Calculated properties

* hcp magnesium, (0001) in-plane biaxial strain of +3%, no out-of-plane cell relaxation: DFT (r2SCAN) ⟨dNN⟩ 3.191 Å, minimum distance from Mg to its nearest neighbors 3.191 Å, d_max from Mg to its first coordination shell 3.266 Å
* tetragonal AsGaO2S in P4mm, tetragonal: PBEsol+D3(BJ) formation enthalpy -1.1 eV per atom
* cubic C4H12Br4FeP in F-43m, cubic, biaxially strained by -1% in the (001) plane: r2SCAN+D3(BJ) net spin moment 0.2 Bohr magnetons per atom
* cubic antiperovskite Ca3GeO, pressure: 2 GPa: r2SCAN-L volume 20 A^3/atom; vs measured: Ca3GeO (Pm-3m) at ambient pressure: volume 21.14 Å³/atom (diffraction)
* SrPd3B in Imma: hybrid DFT (HSE06) DOS within ~0.2 eV of EF 0.223 states/eV per atom, modulus of rigidity (Hill average) 34.08 GPa, Young's modulus E in the Hill approximation 90.45 GPa, Poisson's ratio (Voigt–Reuss–Hill average) 0.327, isotropic aggregate VP 4.180 km s⁻¹, vt (polycrystal) 2.119 km s⁻¹
* BaHfAs2O8 in P-3m1, on the lattice of BaHfV2O8: hybrid DFT (HSE06) computed Eg (direct) 5.416 eV
* orthorhombic NbZrSiGe in Pmmm, orthorhombic, biaxially strained by +1% in the (100) plane: DFT (r2SCAN) computed VBM–CBM gap 0.0 eV
* orthorhombic Ga4AuPdZr2 in Amm2, orthorhombic: WC computed VBM–CBM gap 0.0 eV